[revPBE] HfCrC (P3m1, #156): formation energy from the elements = -0.3 eV per atom
[DFT-r2SCAN] Ta3VN4O4 (Cm, #8), cell parameters taken from Ta3NbN4O4: nearest-neighbor distance averaged over all atoms = 1.897 Å, average distance from the V site to its 6 nearest neighbors = 2.068 Å
[DFT-r2SCAN] Cd3SnS2Te2 (P4/mmm), at 0.5 GPa: mean atomic volume = 25 Å³ per atom
[DFT-PBEsol] HfWO5 (I4mm, #107), under 3 GPa: mean atomic volume = 18 Å³ per atom
[MACE-MPA-0 (machine-learned potential)] double perovskite Ba2ZnMoO6, -0.75% biaxial strain parallel to (001): mean atomic volume = 14 Å³ per atom
[MACE-MPA-0+D3(BJ) (machine-learned potential)] W2S3Te (Imm2): mean atomic volume = 20 Å³ per atom
[optB88-vdW] Ga2NP (R3m, #160): mean atomic volume = 16 Å³ per atom
[DFT (LDA)] C15 ZrZn2 (Fd-3m): mean atomic volume = 15 Å³ per atom; vs measured: volume 16.86 Å³/atom (diffraction)
[optB88-vdW] CuInClBr (Amm2) (remark: doubtful): electron effective mass = 0.39 m₀
[PET-OMAD-S (machine-learned potential)] ZrTiSi2 (Pmmn, #59) (remark: without LO-TO splitting): highest phonon wavenumber at q = 0 (without LO–TO splitting) = 398 cm⁻¹
[DFT-r2SCAN] TaNb3W4Mo4 (Cm): calculated energy band gap = 0.0 eV
[DFT-PBEsol] LaY2AlO6 (P3m1, #156), cell parameters taken from LaY2ScO6: calculated energy band gap = 2.9 eV
[DFT-PBEsol] Hf3ZrO8 (Pmm2): mean atomic volume = 11 Å³ per atom
[DFT-PBE] SrNbO3 (P4/mbm, #127): N(E) within ~0.2 eV of E_F = 0.254 states/eV per atom
[DFT-PBE] InAs2AlN4 (P-4m2, #115): volumetric mass density = 5.172 g cm⁻³, nearest-neighbor distance averaged over all atoms = 2.062 Å, lattice constant a = 3.585 Å, unit-cell parameter c = 8.684 Å, average distance from the As site to its 4 nearest neighbors = 2.090 Å
[DFT-PBEsol] orthorhombic nickel germanide, +1.6% [100] uniaxial strain: mean atomic volume = 13 Å³ per atom; vs measured: unstrained NiGe (Pnma): volume 13.40 Å³/atom (diffraction)
[PBE+U] Sr3FeIr2O9 (Cmcm): lattice constant a = 5.632 Å, unit cell dimension b = 9.766 Å, unit-cell parameter c = 14.10 Å
[HSE06@PBE] Na2GeO3 (Cmc21): calculated lowest direct band-gap energy E_dir = 5.071 eV
[LAK] Ca2HfNbO6 (P4/mmm, #123): calculated energy band gap = 0.0 eV
[DFT-PBEsol] orthorhombic CaCl2 (Pnnm): electron effective mass = 0.89 m₀
[DFT-r2SCAN] PtIrSi2 (Pm, #6): volumetric mass density = 12.55 g cm⁻³, nearest-neighbor distance averaged over all atoms = 2.405 Å, lattice constant a = 8.132 Å, unit cell dimension b = 3.552 Å, unit-cell parameter c = 8.171 Å, cell angle beta (conventional cell) = 96.00 deg
[PET-OMat-S (machine-learned potential)] TaNbC2 (P-6, #174): mean atomic volume = 12 Å³ per atom
[DFT-PBE] WO2 (tungsten dioxide) (P4_2/mnm, #136), cell parameters taken from SnO2: N(E) within ~0.2 eV of E_F = 0.837 states/eV per atom
[HSE06@PBE] Pb2SSe (Fd-3m, #227): calculated energy band gap = 0.6 eV; vs measured: PbS0.5Se0.5 (alloy, Fm-3m): band gap 0.33 eV (300 K)
[DFT-PBEsol] SnSi7 (P-43m, #215), +1% [110] uniaxial strain: E(ε) − E(0) = 0.895 meV atom⁻¹, uniaxial stress (+ tensile, − compressive) = 1.325 GPa
[DFT-HSE06] SnGeO4, free-standing 2D crystal, uniaxial strain of +1.6% parallel to the shortest primitive vector: electron affinity = 5.1 eV
[DFT-PBE] Al4HfZrC5 (R3m), -1% biaxial strain in the (11-20) plane: relative change in the (11-20) interplanar spacing = 0.545 %
[GLLB-SC] zinc-blende aluminum arsenide, +0.5% biaxial strain parallel to (001): reciprocal of the direction-averaged inverse hole effective mass = 0.275 m₀
[DFT-r2SCAN] half-Heusler MgAuSn, under 6 GPa (remark: without LO-TO splitting): highest phonon wavenumber at q = 0 (without LO–TO splitting) = 239 cm⁻¹
[DFT-PBE] SnGeSe2 (R-3m): mean atomic volume = 25 Å³ per atom
[DFT-r2SCAN] Cs4Mn3CoF12 (R-3m, #166): magnetization M = 0.1 Bohr magnetons per atom
[DFT (LDA)] CuInBr4 (P3m1): N(E) within ~0.2 eV of E_F = 0.919 states/eV per atom, spin polarization near E_F = -6.41 %, maximum local spin moment = 0.077 μ_B